1. Hf3RhCu2, (110) film, about 9 Å thick ({110} on the underlying cubic axes), with Ag for the outermost Cu: HSE03 theoretical E_gap 0.00 eV
2. AgSnMnTe3 (100) (P21/m, no. 11), 15.1-Å-thick slab: HSE theoretical E_gap 0.00 eV
3. Cs5CuSb2 (11-20) (R-3m, no. 166), 15.9-Å-thick slab: r²SCAN theoretical E_gap 0.53 eV
4. MgZn3S4 (Cm), (010) surface, 9.6 Å film: GGA-PBEsol theoretical E_gap 2.72 eV; vs experimental value: Zn0.75Mg0.25S (alloy, P63mc): band gap = 3.95 eV (film, 300 K, optical transmission)
5. SrB2C2 (100) (P4/mbm, no. 127), 13.5-Å-thick slab: GGA-PBEsol theoretical E_gap 0.00 eV
6. Mg2CuAl, (0001) film, about 13 Å thick (on the ordered crystal's own axes), with Zn for the outermost Mg: LDA theoretical E_gap 0.00 eV
7. YScPt2 (Fm-3m, no. 225): GGA-PBEsol theoretical E_gap 0.00 eV
8. Ni2AuIn2 (100) (P4/mbm, no. 127), 13.7-Å-thick slab: GGA-PBEsol theoretical E_gap 0.00 eV
9. La2CrGa6 (Fm-3m, no. 225): HSE (remark: not the ground state) theoretical E_gap 0.00 eV
10. Zr2RuZn (P4/mmm, no. 123): TASK theoretical E_gap 0.00 eV
11. Zr3PtPd2Al3 (10-10) (P-62m, no. 189), 11.9-Å-thick slab: HSE theoretical E_gap 0.00 eV
12. In2GaAs3 (110) (C2221, no. 20), 11.3-Å-thick slab: HSEsol theoretical E_gap 1.23 eV
13. W5Ag (100) (Cmmm, no. 65), 9.1-Å-thick slab: HISS theoretical E_gap 0.00 eV
14. Na2TeF6 (P312, no. 149): GGA-PBEsol theoretical E_gap 3.73 eV
15. VB (P21/m, no. 11): AM05 theoretical E_gap 0.00 eV; vs experimental value: VB (Cmcm): band gap = 0 eV (metallic, no gap)
16. Na2CdSiSe3S (Cm, no. 8): GGA-PBEsol theoretical E_gap 1.86 eV